Calculated properties

formula & space group & system & method & result & measured \\
\hline
B2 ScCu & - & - & GGA-PBE & second-order elastic constant C$_{44}$ 48.14 GPa; Poisson's ratio ν$_H$ in the Hill approximation 0.303; longitudinal sound velocity v$_l$ (polycrystalline) 5.222 km/s; polycrystalline shear wave velocity 2.778 km/s; Debye temperature from elastic wave velocities 356.9 K & - \\
zinc silicon nitride & R3m & - & PET-MAD-S 1.6 (machine-learned potential) & second-order elastic constant C$_{44}$ 82.27 GPa; Poisson's ratio ν$_H$ in the Hill approximation 0.275; longitudinal sound velocity v$_l$ (polycrystalline) 8.102 km/s; polycrystalline shear wave velocity 4.516 km/s; Debye temperature from elastic wave velocities 685.0 K & - \\
Y$_2$ScAlO$_6$ & P4/mmm & - & MACE-MPA-0 (machine-learned potential) & second-order elastic constant C$_{44}$ 87.53 GPa; Poisson's ratio ν$_H$ in the Hill approximation 0.247; longitudinal sound velocity v$_l$ (polycrystalline) 7.926 km/s; polycrystalline shear wave velocity 4.595 km/s; Debye temperature from elastic wave velocities 671.3 K & - \\
HfZr3O8 & R-3m & - & MACE-MPA-0+D3(BJ) (machine-learned potential) & second-order elastic constant C$_{44}$ 162.5 GPa; Poisson's ratio ν$_H$ in the Hill approximation 0.335; longitudinal sound velocity v$_l$ (polycrystalline) 7.125 km/s; polycrystalline shear wave velocity 3.549 km/s; Debye temperature from elastic wave velocities 531.1 K & - \\
SiSn & P6$_3$mc & - & GFN1-xTB (tight binding) & second-order elastic constant C$_{44}$ 18.78 GPa; Poisson's ratio ν$_H$ in the Hill approximation 0.342; H$_V$ (empirical estimate) 3.394 GPa; longitudinal sound velocity v$_l$ (polycrystalline) 4.591 km/s; polycrystalline shear wave velocity 2.251 km/s; Debye temperature from elastic wave velocities 249.4 K & - \\
LuPb$_2$TaO$_6$ & R3 & - & MACE-MPA-0 (machine-learned potential) & second-order elastic constant C$_{44}$ 38.06 GPa; Poisson's ratio ν$_H$ in the Hill approximation 0.353; longitudinal sound velocity v$_l$ (polycrystalline) 4.143 km/s; polycrystalline shear wave velocity 1.974 km/s; Debye temperature from elastic wave velocities 264.7 K & - \\
Bi$_2$RuFeO$_6$ & R3 & - & PET-OMat-S (machine-learned potential) & second-order elastic constant C$_{44}$ 36.97 GPa; Poisson's ratio ν$_H$ in the Hill approximation 0.355; longitudinal sound velocity v$_l$ (polycrystalline) 4.185 km/s; polycrystalline shear wave velocity 1.983 km/s; Debye temperature from elastic wave velocities 280.9 K & - \\
CdZn$_6$O$_7$ & R3m & - & MACE-MPA-0 (machine-learned potential) & second-order elastic constant C$_{44}$ 28.57 GPa & - \\
Pt$_4$CuAl$_3$ & P3m1 & - & MACE-MPA-0 (machine-learned potential) & second-order elastic constant C$_{44}$ 61.50 GPa & - \\
silver indium telluride & R3m & - & PET-MAD-S 1.6 (machine-learned potential) & second-order elastic constant C$_{44}$ 5.83 GPa & - \\
CrTiSiN & R3m & - & MACE-MPA-0 (machine-learned potential) & second-order elastic constant C$_{44}$ 58.75 GPa; Poisson's ratio ν$_H$ in the Hill approximation 0.299; longitudinal sound velocity v$_l$ (polycrystalline) 6.683 km/s; polycrystalline shear wave velocity 3.580 km/s; Debye temperature from elastic wave velocities 528.8 K & - \\
Ni$_3$Co$_3$Al$_2$ & P-6m2 & - & SevenNet-l3i5 (machine-learned potential) & second-order elastic constant C$_{44}$ 55.08 GPa & - \\
Ta$_3$Mo$_3$ZnGe & R3 & - & PET-OMAD-S (machine-learned potential) & second-order elastic constant C$_{44}$ 107.3 GPa & - \\
Mg$_2$STe & P3m1 & - & PET-MAD-S 1.6 (machine-learned potential) & second-order elastic constant C$_{44}$ 14.22 GPa; Poisson's ratio ν$_H$ in the Hill approximation 0.333; longitudinal sound velocity v$_l$ (polycrystalline) 4.603 km/s; polycrystalline shear wave velocity 2.303 km/s; Debye temperature from elastic wave velocities 254.0 K & - \\
Ga2AlP3 & I-4m2 & on the lattice of Ga2AlAs3 & SevenNet-l3i5 (machine-learned potential) & second-order elastic constant C$_{44}$ 47.11 GPa; Poisson's ratio ν$_H$ in the Hill approximation 0.122; longitudinal sound velocity v$_l$ (polycrystalline) 5.572 km/s; polycrystalline shear wave velocity 3.656 km/s; Debye temperature from elastic wave velocities 414.4 K & - \\
Al$_2$PAs & R3m & - & GFN1-xTB (tight binding) & second-order elastic constant C$_{44}$ 29.42 GPa; Poisson's ratio ν$_H$ in the Hill approximation 0.290; H$_V$ (empirical estimate) 5.072 GPa; longitudinal sound velocity v$_l$ (polycrystalline) 6.057 km/s; polycrystalline shear wave velocity 3.295 km/s; Debye temperature from elastic wave velocities 393.8 K & - \\
NbN & Fm-3m & - & GGA-PBE & second-order elastic constant C$_{44}$ 74.06 GPa; Poisson's ratio ν$_H$ in the Hill approximation 0.323; longitudinal sound velocity v$_l$ (polycrystalline) 7.599 km/s; polycrystalline shear wave velocity 3.886 km/s; Debye temperature from elastic wave velocities 586.6 K & C44 = 117 GPa (295 K, neutron scattering), Poisson's ratio = 0.26 (sound velocity), Debye temperature = 363 K (calorimetric, heat capacity); NbN (hexagonal epsilon-NbN, P63/mmc): longitudinal speed of sound = 8.77 km/s (ceramic, 300 K, ultrasonic interferometry), transverse speed of sound = 4.91 km/s (ceramic, 300 K, ultrasonic interferometry) \\
fluorite-type PtSn$_2$ & - & - & GGA-PBE & second-order elastic constant C$_{44}$ 20.77 GPa; Poisson's ratio ν$_H$ in the Hill approximation 0.379; longitudinal sound velocity v$_l$ (polycrystalline) 3.473 km/s; polycrystalline shear wave velocity 1.532 km/s; Debye temperature from elastic wave velocities 180.1 K & - \\
Na$_2$CdPb & F-43m & - & DFT-LDA & second-order elastic constant C$_{44}$ 25.51 GPa; Poisson's ratio ν$_H$ in the Hill approximation 0.305; longitudinal sound velocity v$_l$ (polycrystalline) 2.846 km/s; polycrystalline shear wave velocity 1.507 km/s; Debye temperature from elastic wave velocities 176.8 K & - \\
Hg$_2$Zn$_3$S$_4$Se & R3m & - & Stillinger-Weber (force field) & second-order elastic constant C$_{44}$ 26.14 GPa; Poisson's ratio ν$_H$ in the Hill approximation 0.338; longitudinal sound velocity v$_l$ (polycrystalline) 4.487 km/s; polycrystalline shear wave velocity 2.221 km/s; Debye temperature from elastic wave velocities 262.8 K & - \\
Cd2Mg3S3Se2 & R3m & - & MACE-MPA-0 (machine-learned potential) & second-order elastic constant C$_{44}$ 13.86 GPa & - \\
Ga$_2$Al$_2$SbAs$_3$ & P-4m2 & - & PET-OMAD-S (machine-learned potential) & second-order elastic constant C$_{44}$ 43.62 GPa; Poisson's ratio ν$_H$ in the Hill approximation 0.263; H$_V$ (empirical estimate) 5.033 GPa; longitudinal sound velocity v$_l$ (polycrystalline) 4.740 km/s; polycrystalline shear wave velocity 2.688 km/s; Debye temperature from elastic wave velocities 307.2 K & - \\
NaCuNb$_2$O$_6$ & R3 & - & MACE-MPA-0 (machine-learned potential) & second-order elastic constant C$_{44}$ 35.71 GPa & - \\
Sc$_3$InAl$_2$N$_6$ & P3m1 & - & PET-OMAD-S (machine-learned potential) & second-order elastic constant C$_{44}$ 122.7 GPa & - \\